First-principles data

Calculations on MgZnCd2F8 (Immm, No. 71) with HSE06@PBE yield a calculated band gap of 5.74 eV.
With HSE06, we obtain for the (110) surface of GeSe2 (I-42d) (12.8 Å film) a calculated band gap of 2.38 eV. When bulk GeSe2 (amorphous) is measured, the optical gap is 2.25 eV.
With HSE06@PBE, we obtain for a (110)-oriented surface of zincblende SiGe (hydrogen-terminated film, 7.9 Å thick) a calculated band gap of 1.84 eV. When Si0.5Ge0.5 (alloy, amorphous) is measured, the optical gap is 1.43 eV (film, hydrogenated a-Si,Ge:H, about 50 at.% Ge, magnetron sputtered, Tauc plot).
Calculations on a (010)-oriented surface of monoclinic hafnium oxide (P2_1/c, No. 14) (10.3-Å-thick slab) with HSE06 yield a calculated band gap of 2.93 eV. In experiments on bulk HfO2 (monoclinic, P21/c), the band gap is 5.7 eV.
With PBEsol, we obtain for a (11-20)-oriented surface of Co2Al (P-3m1, No. 164) (7.9-Å-thick slab) a calculated band gap of 0.00 eV.
With PBEsol, we obtain for the (110) surface of zinc-blende GaN (F-43m) (8.0 Å film) a calculated band gap of 1.54 eV. Experimentally, bulk GaN (cubic, F-43m) has a band gap of 3.3 eV.
With PBE0@PBE, we obtain for SnSSe (P-3m1, No. 164) a calculated band gap of 2.08 eV. When SnSSe (alloy, P-3m1) is measured, the band gap is 1.59 eV (nanostructure, diffuse reflectance).
With LDA, we obtain for CdHgZr2S6 (R32, No. 155) a calculated band gap of 0.72 eV.
Calculations on La4Mn7CoGe4 (R3m, No. 160) with r2SCAN yield a calculated band gap of 0.00 eV.
With PBEsol, we obtain for a (11-20)-oriented surface of O3-potassium chromium disulfide (5.4-Å-thick slab) a calculated band gap of 0.00 eV.
With PW91, we obtain for Sr2ScRuO6 (R-3) (remark: doubtful: the gap is so narrow that the bands may be crossed or inverted) a calculated band gap of 0.02 eV.
Calculations on the (110) surface of BeSnP2 (I-42d) (5.7 Å film) with BLYP yield a calculated band gap of 0.25 eV.
Calculations on MgZnSc4S8 (F-43m, No. 216) with mBJ yield a calculated band gap of 2.07 eV.
With PBEsol, we obtain for the (110) surface of HfTiN2 (P4/mmm) (8.8 Å film) a calculated band gap of 0.00 eV.
Calculations on a sheet of W3S4Se2 (Cm) (1 layer) with HSE06 (remark: doubtful: the step to a band edge, which was taken from another method's bands, may not hold here) yield a calculated band gap of 2.37 eV.
Calculations on a sheet of Pb2SO with SCAN yield a calculated band gap of 1.51 eV.
Calculations on NaBiAsBr (R3m) with LDA yield a calculated band gap of 0.75 eV.
With PBEsol, we obtain for a (110)-oriented surface of thortveitite-type indium germanate (5.3-Å-thick slab) a calculated band gap of 1.40 eV. Experimentally, bulk In2Ge2O7 (C2/m) has a band gap of 4.43 eV.
With LAK, we obtain for a sheet of GeBi2Te4 (R-3m, No. 166) (1-layer) a calculated band gap of 1.26 eV. Experiment gives bulk GeBi2Te4 (R-3m) a band gap of 0.18 eV.
With r2SCAN, we obtain for RuIr2NiAl4 (Pmmm, No. 47) a calculated band gap of 0.00 eV.
With LAK, we obtain for magnesium oxide (Fm-3m, No. 225) a calculated band gap of 5.90 eV. As measured, it has a band gap of 7.77 eV (rocksalt, 300 K).
With PBE0@PBE, we obtain for monoclinic gallium telluride a calculated band gap of 1.92 eV. In experiments on it, the band gap is 1.7 eV (monoclinic).
With PBE, we obtain for a (100)-oriented surface of Ge4Si (C2/m, No. 12) (hydrogen-terminated film, 17.1 Å thick) (remark: doubtful: the cell's symmetry or starting geometry may have kept it from a lower structure) a calculated band gap of 0.78 eV. In experiments on bulk Ge0.8Si0.2 (alloy, Fd-3m), the band gap is 0.86 eV (single crystal).
With PBE+D3(BJ), we obtain for a sheet of W2ReS6 (Cm, No. 8) (2-layer-thick film) a calculated band gap of 0.00 eV.
Calculations on a (11-20)-oriented surface of Zn2SSe (R3m, No. 160) (7.9-Å-thick slab) with HSE06 yield a calculated band gap of 3.19 eV.
Calculations on β-lithium gallate with HSE06 yield a calculated band gap of 5.04 eV. When LiGaO2 (Pna21) is measured, the band gap is 5.6 eV (powder, optical band gap).
Calculations on a (010)-oriented surface of Zn4S3Se (Cm, No. 8) (7.7-Å-thick slab) with PBE0@PBE yield a calculated band gap of 4.44 eV.
Calculations on AlGa3Sb4 (P-43m, No. 215) with PBE+D4 (remark: doubtful: the gap is so narrow that the bands may be crossed or inverted) yield a calculated band gap of 0.07 eV.
Calculations on Y2GaSn2As (Amm2, No. 38) with PBEsol yield a calculated band gap of 0.00 eV.
Calculations on a (11-20)-oriented surface of AlB3N4 (P3m1, No. 156) (6.8-Å-thick slab) with HSE06 yield a calculated band gap of 3.41 eV.
With PBE, we obtain for InAlGa2As3Sb (Cm) a calculated band gap of 0.00 eV.
With PBE, we obtain for Ge3N4 (I-43d) a calculated band gap of 1.94 eV.